wurtzite magnesium telluride (P63mc, #186) by DFT (PBEsol) => unit-cell edge length a 4.562 Å, lattice parameter c 7.414 Å, D_calc 3.775 g/cc, ⟨dNN⟩ 2.788 Å, average distance between Te and its 4 nearest neighbours 2.789 Å; vs experiment: a = 4.52, c = 7.33 Å (wurtzite), density 3.85 g/cm³ (wurtzite)
Na2LiF3 (P-3m1), neutral Na vacancy, 24-atom cell by DFT (PBE) => total spin moment per cell 1 μB, max. atomic spin moment ms 0.125 μB
Ga6P3As2Sb (P3m1) by SevenNet-0 (machine-learned potential) => bulk modulus B0 61 GPa
TaW (C2/m, #12), (100)-oriented surface, 6.4 Å slab by DFT (r2SCAN) => electron work function 4.00 eV
PtSeTe (P3m1, #156), sheet, 1-layer slab by rev-vdW-DF2 (remark: doubtful) => cleavage energy 0.54 J m-2
FeCoNi2 (Pmmm, #47), (110)-oriented surface, 8.0 Å slab by PW91 => DOS within ~0.2 eV of EF 0.879 states/eV per atom, spin polarization near EF -65.28 %, max. atomic spin moment ms 2.915 μB
niobium monoarsenide (NbAs) (I41md, #109), substitutional W on the Nb site (W_{Nb}), 1/18 substitution by DFT (PBEsol) => unit-cell edge length a 3.435 Å, lattice parameter c 11.58 Å, average bond length at the dopant site (6 nearest neighbors) 2.582 Å, lattice volume change on a per-atom basis -0.478 %
TiTa2NbC4 (P-1, #2) by DFT (r2SCAN) => theoretical band-gap energy 0.00 eV
Cu3Au-type MnPt3, substitutional Au on the Mn site (Au_{Mn}), 1/8 substitution by DFT (PBE) => DOS within ~0.4 eV of EF 0.878 states/eV per atom, spin polarization near EF 23.48 %, total spin moment per cell 29.41 μB, max. atomic spin moment ms 3.798 μB
ordered Mg0.25Cd0.5Zn0.25Se (P1, #1) by hybrid DFT (HSE06) => theoretical largest energy gap near the Fermi level 2.174 eV, theoretical gap between the highest occupied and lowest unoccupied levels 2.174 eV
diiron arsenide (Fe2As) (P4/nmm, #129), substitutional Ni on the Fe site (Ni_{Fe}) (12-fold site), 1/16 substitution by MACE-MPA-0 (machine-learned potential) => ΔE_sub -0.14 eV
H2P2ZrO6, sheet by DFT (PBE) => unit-cell edge length a 5.487 Å, vertical distance between the top and bottom atoms 6.100 Å
FeC2N2S2 (C2/m, #12) by rev-vdW-DF2 => unit-cell edge length a 10.48 Å, b 3.617 Å, lattice parameter c 6.073 Å, D_calc 2.531 g/cc, ⟨dNN⟩ 1.424 Å, β angle of the conventional unit cell 101.5 deg; vs experiment: a = 10.63, b = 3.742, c = 6.168 Å (10 K, neutron powder diffraction, on the paper's own axes)
TiSiGe (Fdd2) by DFT (PBEsol) => volume per atom 14.6 Å^3/atom
Sr2SnRuO6 (I4/m, #87), substitutional N on the O site (N_{O}) (6-fold site), 16.7% N doping by DFT (PBEsol) => unit-cell edge length a 5.636 Å, lattice parameter c 8.036 Å, average bond length at the dopant site (2 nearest neighbors) 1.973 Å, lattice volume change on a per-atom basis 0.730 %
Sc2GaN3 (P-3m1, #164), substitutional Si on the Ga site (Si_{Ga}), 1/4 substitution by PBE+D2 (remark: doubtful: it includes the strain energy of another functional's geometry) => ΔE_sub -0.26 eV